Computed values

Cu3Au-type PtCu3 / PBE0 / lattice parameter a: 3.711 Å; vs experimental value: a = 3.682 Å (ordered Cu3Au type)
Fe2As (P4/nmm) / AM05 / volume per atom: 12.1 Å^3/atom; vs experimental value: volume = 13.10 Å³/atom (diffraction)
AsI3 (R-3) / vdW-DF-cx (remark: it relaxed far from the starting structure) / volume per atom: 36.0 Å^3/atom; vs experimental value: volume = 40.19 Å³/atom (diffraction)
Tl2Te (C2/c) / B3LYP (remark: it relaxed far from the starting structure) / ΔE_f: -0.42 eV atom⁻¹; vs experimental value: formation enthalpy = -19.2 kcal/mol (298 K)
LiCu3TiS4 (P-43m) / rev-vdW-DF2 / lattice parameter a: 5.468 Å; vs experimental value: a = 5.506 Å (single crystal, 293 K, single-crystal X-ray diffraction)
delta-Y2S3 / RPBE / ΔE_f: -2.04 eV atom⁻¹; vs experimental value: formation enthalpy = -1180 kJ/mol (298 K)
GdC2 (I4/mmm) / HSEsol / ΔE_f: -0.20 eV atom⁻¹; vs experimental value: formation enthalpy = -101.2 kJ/mol (298 K, solid-state galvanic cell)
perovskite KCuF3 (I4/mcm) / r2SCAN+D4 / lattice parameter a: 5.807 Å / c: 7.803 Å; vs experimental value: a = 5.863, c = 7.847 Å (diffraction)
orpiment (As2S3) (P21/c) / revPBE+D3 / lattice parameter a: 3.905 Å / unit-cell parameter b: 9.124 Å / c: 12.164 Å / lattice parameter β: 108.30 °; vs experimental value: a = 4.263, b = 9.606, c = 12.184 Å (monoclinic alpha (orpiment), 300 K, P21/c setting, synchrotron powder XRD, on the paper's own axes)
IrO2 (P42/mnm) / BLYP / net spin moment: 0.00 μ_B/atom
Ca2InNbO6 (P21/c) / PBE0 / lattice parameter a: 5.510 Å / unit-cell parameter b: 5.708 Å / c: 9.650 Å / lattice parameter β: 124.94 °
NdAlO3 (R-3c) / hybrid DFT (HSE06) / lattice parameter a: 5.328 Å / c: 12.883 Å; vs experimental value: a = 5.339, c = 12.996 Å (diffraction)